| formula | symmetry | system | functional | remark | result | observed |
|---|---|---|---|---|---|---|
| BaScTe<sub>3</sub> (barium scandium telluride) | C2/m | (110) facet, 11.0 Å thin film | TASK | - | EA 2.37 eV | - |
| ordered Nb<sub>2.5</sub>Ta<sub>0.5</sub>Ge<sub>2</sub> | P4/m | - | LDA | doubtful: it includes the strain energy of another functional's geometry | enthalpy of formation -0.47 eV atom⁻¹ | - |
| Ru<sub>2</sub>B<sub>3</sub> (ruthenium boride) | P6<sub>3</sub>/mmc | point defect Ni<sub>Ru</sub>, 1-in-16 replacement | BEEF-vdW | - | substitution energy 1.43 eV | - |
| Cu<sub>4</sub>NaSe<sub>2</sub>S<sub>2</sub> | P3m1 | - | AM05 | doubtful: it includes the strain energy of another functional's geometry | enthalpy of formation -0.29 eV atom⁻¹ | - |
| Ti-Cr-Ir compound Ti<sub>2</sub>CrIr | Fm-3m | - | r2SCAN+rVV10 | - | electronic density of states near the Fermi level (within about 0.2 eV) 0.653 states/eV per atom; avg. Fermi velocity v<sub>F</sub> 3.592 10⁵ m/s; near-E<sub>F</sub> spin polarization -77.73 %; maximum site-projected spin moment 1.740 μB | - |
| Ag-Cu compound Ag<sub>7</sub>Cu | Fm-3m | point defect Co<sub>Cu</sub>, 1-in-4 replacement | r2SCAN | - | electronic density of states near the Fermi level (within about 0.4 eV) 0.273 states/eV per atom; near-E<sub>F</sub> spin polarization -4.70 %; total spin magnetic moment of the cell 2.046 μB; maximum site-projected spin moment 2.063 μB | - |
| Pt-Pd compound Pt<sub>2</sub>Pd | I4/mmm | point defect Ga<sub>Pt</sub>, 1-in-18 replacement | PBEsol+DMFT | - | maximum long-time d-shell magnetic moment in the paramagnetic phase 0.090 μB; largest equal-time local magnetic moment of any d shell 0.776 μB | - |
| Y<sub>2</sub>Pt<sub>3</sub>CuGe<sub>4</sub> (yttrium platinum copper germanide) | C222 | - | r2SCAN+rVV10 | - | electronic density of states near the Fermi level (within about 0.4 eV) 0.392 states/eV per atom | - |
| Ti-Nb-Mo-Al compound TiNbMoAl | P4mm | (110) facet, 9.2 Å thin film | HSE06 | - | calculated band gap E<sub>g</sub> 0.00 eV | - |
| Y-Nb-Ru compound Y<sub>3</sub>NbRu<sub>4</sub> | P4/mmm | - | vdW-DF-cx | - | electronic density of states near the Fermi level (within about 0.2 eV) 0.461 states/eV per atom | - |
| TiSnS4 | P3m1 | neutral Sn vacancy (site 2 of 2), 36-atom cell | r2SCAN+D3(BJ) | - | calculated energy gap between occupied and unoccupied states 0.000 eV | - |
| CaAs (calcium arsenide) | P-62m | (10-10) facet, 4.5 Å thin film | BEEF-vdW | doubtful: it includes the strain energy of another functional's geometry | E<sub>surf</sub> 0.89 J m⁻² | - |
| Mg-Pd-Sn compound Mg<sub>5</sub>Pd<sub>6</sub>Sn | P2/m | (001) facet, 19.9 Å thin film | PBEsol | - | workfunction 4.20 eV | - |
| V-Pt compound VPt<sub>7</sub> | I4/mmm | (100) facet, 5.8 Å thin film | LDA | doubtful: it includes the strain energy of another functional's geometry | E<sub>surf</sub> 2.85 J m⁻² | - |
| ZnSr<sub>2</sub>TeO<sub>6</sub> | C2/m | point defect Sb<sub>Zn</sub>, 1-in-4 replacement | r2SCAN | - | unit cell dimension a 9.904 Å; unit cell dimension b 5.681 Å; unit-cell parameter c 5.733 Å; mean dopant-site bond length (CN = 6) 2.167 Å; relative change in volume per atom 5.040 % | - |
| SnTe (tin telluride) | Pnma | two-dimensional structure, 2 ML | vdW-DF2 | - | calculated band gap E<sub>g</sub> 0.97 eV | SnTe (ferroelectric distorted rock salt, 1 unit cell thick, Fm-3m): band gap = 1.5 eV (few layers, film, 0.63 nm, (001) face, 4.7 K, scanning tunneling spectroscopy) |
| Ga<sub>8</sub>N<sub>7</sub>P | Cm | neutral point defect V<sub>Ga</sub> (site 3 of 6), 32 atoms per supercell, pure elements as reference | r2SCAN | - | E<sub>f</sub> 4.04 eV | - |
| CoNiPt2 | P-1 | - | WC | - | magnetic moment per atom 0.84 μ_B/atom | - |
| Ir-Cu compound IrCu<sub>3</sub> | P6<sub>3</sub>/mmc | (10-10) facet, 13.4 Å thin film | optB88-vdW | - | workfunction 5.42 eV | - |
| PbSnGe<sub>5</sub>Se<sub>5</sub>Te<sub>2</sub> | Imm2 | - | HSE06 | doubtful: it includes the strain energy of another functional's geometry | excess enthalpy over a mechanical mixture of Imm2 Sn<sub>2</sub>Ge<sub>5</sub>Se<sub>5</sub>Te<sub>2</sub> and Imm2 Pb<sub>2</sub>Ge<sub>5</sub>Se<sub>5</sub>Te<sub>2</sub> 1.009 meV/atom | - |
| MgSb<sub>2</sub>F<sub>8</sub> | - | neutral point defect V<sub>Sb</sub> in a sheet, 33 atoms/cell | PBEsol | - | IP 7.28 eV | - |
| Ti-Au-Zn compound Ti<sub>4</sub>AuZn | P4/mmm | (110) facet, 6.4 Å thin film | BLYP | - | workfunction 3.12 eV | - |
| LiNaSiH<sub>6</sub> | P312 | neutral point defect V<sub>Li</sub>, 72 atoms/cell | vdW-DF-cx | - | calculated largest eigenvalue gap in the neighborhood of the Fermi level 2.236 eV; calculated energy gap between occupied and unoccupied states 0.000 eV | - |
| BaCaZnSb<sub>2</sub> (barium calcium zinc antimonide) | Cmc2<sub>1</sub> | neutral point defect V<sub>Zn</sub>, 30 atoms/cell | HSE06 | - | calculated energy gap between occupied and unoccupied states 0.000 eV | - |